First-principles data

With PET-OMat-S (machine-learned potential), we obtain for rhombohedral Ga3Al4P5As2 (R3m) a formation energy per atom of -0.51 eV atom⁻¹.

Calculations on monoclinic Nb4Ta2AsP5 (Cm) (+1% uniaxial strain along [010]) with r2SCAN yield a unit-cell edge length a of 11.93 Å, a cell length b of 3.376 Å, a length of lattice vector c of 10.05 Å, a D_calc of 8.236 g/cm³, a mean nearest-neighbor separation of 2.542 Å and a smallest first-neighbour distance of tantalum of 2.532 Å.

Calculations on Mg3SeTe2 (P3m1) with PBE yield a Debye temperature (elastic) of 205.2 K.

Calculations on monoclinic RuPt2CoSi4 (Pm) (at 4.5 GPa) with PBEsol yield a DOS within ~0.2 eV of E_F of 0.302 states/eV per atom and a largest on-site spin moment of 0.034 Bohr magnetons.

Calculations on monoclinic ordered PdGe0.25Si0.75 (Pm) (-3% biaxial strain in the (010) plane, other dimensions held) with r2SCAN yield a mean nearest-neighbor separation of 2.411 Å, a smallest first-neighbour distance of palladium of 2.396 Å and a longest Pd bond length in the first coordination shell of 2.891 Å.

In the lab, AlGaO3 (alloy, R-3c) shows a band gap of 6.45 eV (film, XPS energy-loss onset). Calculations on monoclinic AlGaO3 (Cm) (at 1.5 GPa) with PBE0@PBE yield a theoretical band-gap energy of 5.87 eV.

Calculations on a freestanding sheet of HfSSe with HSE03 (remark: doubtful: the result may owe much to the strain of another method's geometry) yield a theoretical band-gap energy of 1.20 eV.

With PBE+D4, we obtain for trigonal AlIn2P2As (P3m1) an incompressibility of 68 GPa.

Calculations on Hg4S2TeSe (P-4m2) (+3.6% biaxial strain in the (110) plane) with B3LYP (remark: doubtful: the step to a band edge, which was taken from another method's bands, may not hold here) yield a theoretical band-gap energy of 0.48 eV.

Measurements on AlAs (F-43m) find a band gap of 2.16 eV. With HSE06, we obtain for wurtzite AlAs a theoretical band-gap energy of 2.41 eV.

With PBEsol, we obtain for cubic LiCs2SbI6 (Fm-3m) an effective mass of electrons of 0.33 m0.

Calculations on tetragonal ordered Si0.5Sn0.5 (I-4m2) with PBEsol yield a mean atomic volume of 21.0 Å^3/atom.